Computed values

PBEsol+SOC run on intermetallic CoNi in P4/nmm, (4,4) superlattice finished: total magnetic moment per atom = 1.10 μB/atom; vs lab value: CoNi (alloy, Fm-3m): saturation moment per atom = 1.235 μB (magnetic induction)
DFT (r2SCAN) run on PdRhAl4 in P4/nmm, 2 + 2 superlattice finished: V/N = 16.8 A^3/atom
MVS run on Pt5Sn in Cmmm finished: near-Fermi-level density of states (DOS, window half-width ≈ 0.4 eV) = 0.705 states/eV per atom
PET-MAD-S 1.6 (machine-learned potential) run on RuAl2 in Pnma finished: E_form = -0.72 eV atom⁻¹
DFT (r2SCAN) run on Mo2SiP in Pmc21, (1,1) superlattice finished: E_form = -0.43 eV atom⁻¹
DFT (r2SCAN) run on radium nitride (RaN2) in C2/c finished: average nearest-neighbor distance around Ra (CN = 10) = 3.004 Å
hybrid DFT (HSE06) run on intermetallic MoFeIr2 in P4/mmm finished: V/N = 13.3 A^3/atom
DFT (r2SCAN) run on intermetallic Ta4W2TiAl in P4/mmm, (2,2) superlattice finished: E_form = -0.07 eV atom⁻¹